trirutile LiTaWO$_{6}$ by r2SCAN meta-GGA → average volume per atom 11.3 Å^3/atom
La$_{2}$LuYSb$_{2}$ [No. 115] by r2SCAN meta-GGA → average volume per atom 30.9 Å^3/atom
PdP$_{4}$ [No. 14] by r2SCAN meta-GGA → average volume per atom 17.0 Å^3/atom
TlCaCl3 [Pnma] by r2SCAN meta-GGA → average volume per atom 29.2 Å^3/atom
Cr$_{5}$B$_{3}$ [No. 140] by r2SCAN meta-GGA → average volume per atom 9.0 Å^3/atom [experiment: volume 9.18 Å³/atom (diffraction)]
LaNiSi$_{3}$ [No. 107] by r2SCAN meta-GGA → average volume per atom 16.9 Å^3/atom
Rb2Na2Au2Te5 [Imm2] by r2SCAN meta-GGA → average volume per atom 33.0 Å^3/atom
CaPbO$_{2}$ [No. 129] by r2SCAN meta-GGA → average volume per atom 16.5 Å^3/atom
NaCdAs [No. 62] by HSE06+D3 → average volume per atom 21.2 Å^3/atom [experiment: volume 22.71 Å³/atom (diffraction)]
NaVWO$_{6}$ [No. 146] by GGA-PBE → average volume per atom 12.4 Å^3/atom
Li3PdH3 [P4/mmm] by GGA-PBEsol → average volume per atom 9.2 Å^3/atom
Zn(ClO$_{4}$)$_{2}$ [No. 14] by r2SCAN+rVV10 → average volume per atom 12.7 Å^3/atom